Q: What does hybrid DFT (HSE06) give for monoclinic CeNaP<sub>2</sub>Se<sub>6</sub> [P2<sub>1</sub>/c] (after r2SCAN+rVV10 structural relaxation)?
A: The calculated band gap is 2.91 eV.

In experiments on Fe2Gd (Fd-3m), the formation enthalpy is -35 kJ/mol (at 298 K, by solution calorimetry).
Task: estimate the PBE0 result for C15 Fe<sub>2</sub>Gd [Fd-3m].
Answer: formation energy 0.09 eV/atom

Experiment gives Sc5Si3 (P63/mcm) a formation enthalpy of -719.1 kJ/mol (solute-solvent drop calorimetry at 1473 K).
Task: estimate the revTPSS result for Sc5Si3 [P63/mcm].
Answer: formation energy -0.85 eV/atom

Experimentally, EuS (Fm-3m) has a zone-centre LO phonon of 278 cm⁻¹ (cubic, 2 K, IR measurement).
Q: What does AM05 give for rocksalt europium(II) sulfide (remark: the same as its TO mode, since it is a metal in this method)?
A: The LO phonon at Γ is 216 cm⁻¹.

In experiments on K2Te (Fm-3m), the volume is 45.15 Å³/atom (diffraction).
Q: What does HSE06+D3 give for antifluorite potassium telluride?
A: The volume is 42.1 Å³/atom.

When V2O3 (R-3c) is measured, the formation enthalpy is -296 kcal/mol (298 K).
Task: estimate the RPBE result for corundum-type V2O3 [R-3c].
Answer: formation energy -2.11 eV/atom

Q: What does revPBE give for Ba2SmInSe5 [Cmc21] (remark: 4f levels left out)?
A: The calculated least direct gap is 1.22 eV.

As measured, ZnS (F-43m) has a zone-centre TO phonon of 274 cm⁻¹ (zincblende).
Task: estimate the r²SCAN-L result for sphalerite (zinc sulphide).
Answer: TO phonon at Γ 268 cm⁻¹